Simulation summary

Ag4KRbCs6P4 [Cm] by GGA-PBEsol → volume per atom 32.2 Å³ per atom
Zn4CdMgSe6 [P3m1], -2.25% uniaxial strain along [1-100] by GGA-PBEsol → volume per atom 23.7 Å³ per atom
fluorite-type tin dioxide by r2SCAN meta-GGA → volume per atom 10.9 Å³ per atom; vs experiment: SnO2 (P42/mnm): volume = 11.92 Å³/atom (diffraction)
SnZr2 [I4/mcm] by r2SCAN meta-GGA → volume per atom 22.9 Å³ per atom